First-principles data

When orthorhombic TaNbPd10Ag4 (Cmmm) is calculated with DFT-HSE06, the N(E) within ~0.4 eV of E_F is 0.331 states/eV per atom and the mixing energy relative to NbPd5Ag2 and TaPd5Ag2 in the I4/mmm structure is 0.095 meV/atom.
When neutral V_Si (site 3 of 4) in triclinic Sn2Si2Ge3 (P1) (42-atom supercell, elemental reference states) is calculated with DFT-r2SCAN (remark: doubtful: it includes the strain energy of another functional's geometry), the E_form is 2.72 eV.
We ran rev-vdW-DF2 on a two-dimensional structure of monoclinic Sb4Se3Te3 (Cm) (1-layer) and found that its formation energy per atom is -0.15 eV/atom.
When orthorhombic Mg2Pd5Al (Pbam) is calculated with DFT-PBEsol, the N(E) within ~0.4 eV of E_F is 0.246 states/eV per atom.
When Y4Ag3Zn (P4/mmm) is calculated with vdW-DF2, the N(E) within ~0.2 eV of E_F is 0.756 states/eV per atom.
When the (101) surface of Co2NiAl3 (P4/mmm) (10.7 Å film) is calculated with r²SCAN+rVV10, the N(E) within ~0.2 eV of E_F is 0.686 states/eV per atom.
We ran r²SCAN+rVV10 on Lu_Pb (site 2 of 2) in orthorhombic lead(II,IV) oxide (Pb3O4) (Pbam) (sublattice concentration 1/12) and found that its ΔE_sub is -4.49 eV.
When the tetragonal ZrTi2Nb2N5(110) surface (I4mm) (8.7-Å-thick slab) is calculated with DFT-HSE06 (remark: doubtful: it includes the strain energy of another functional's geometry), the E_surf is 1.27 J/m^2.
We ran DFT-r2SCAN on neutral v_Ca (site 1 of 3) in monoclinic Ca5VO6 (C2/m) (36-atom simulation cell) (remark: not the ground state) and found that its M_tot per cell is 7 Bohr magnetons and its maximum spin magnetic moment on a single atom is 2.018 Bohr magnetons.
When neutral Pd_Zn in rhombohedral Sc4Ir2PdZn (R-3m) (32-atom supercell, elemental reference states) is calculated with DFT-HSE06 (remark: doubtful: it includes the strain energy of another functional's geometry), the E_form is -1.29 eV.
When hexagonal CaSb (P6_3/mmc) is calculated with BEEF-vdW, the formation energy per atom is -0.91 eV/atom.
We ran MACE-MPA-0 (machine-learned potential) on monoclinic K2CdCl4 (C2/m) (remark: without LO-TO splitting) and found that its maximum zone-center phonon frequency (no LO-TO splitting) is 224 cm-1.
When a thin (001)-oriented layer of potassium manganate(VII) (KMnO4) (~11 Å thick, outermost O replaced by S) is calculated with DFT-PBEsol, the IP is 6.27 eV.
When C_P in orthorhombic B4N3P (Amm2) (sublattice concentration 1/8) is calculated with DFT-r2SCAN, the cell parameter a is 2.685 Å, the lattice parameter b is 5.488 Å, the c-axis length is 7.774 Å, the mean dopant-site bond length (CN = 4) is 1.583 Å and the per-atom volume change ΔV/V_0 is -2.542 %.
When Cr_Cd in stannite copper cadmium germanium selenide (I-42m) (sublattice concentration 1/4) is calculated with Hartree-Fock, the calculated largest E_g near the Fermi energy is 7.538 eV and the calculated electronic gap between occupied and empty levels is 7.538 eV. As measured, undoped Cu2CdGeSe4 (tetragonal stannite, I-42m) has a band gap of 1.2 eV (single crystal, 300 K, optical absorption).
We ran DFT-HSE06 on Li_Fe in hexagonal NaFeH3 (P6_3/mmc) (sublattice concentration 1/6) (remark: doubtful: the cells may differ in a second way, such as a distortion that only some of them made, so their differences needn't come from the stated change) and found that its ΔE_sub is -3.68 eV.